cadmium telluride, under biaxial strain of +1.2% in the (001) plane / MACE-MPA-0 (machine-learned potential) / volume: 37 Å³/atom; vs lab value: unstrained CdTe (F-43m): volume 34.01 Å³/atom (diffraction)
Hf₂Ge in I4/mcm, at a pressure of 6 GPa / PBEsol / volume: 18 Å³/atom
Sc2BC2 in I4/mmm / PBE / volume: 12 Å³/atom
vacancy-ordered double perovskite cesium tellurium iodide / r2SCAN / volume: 47 Å³/atom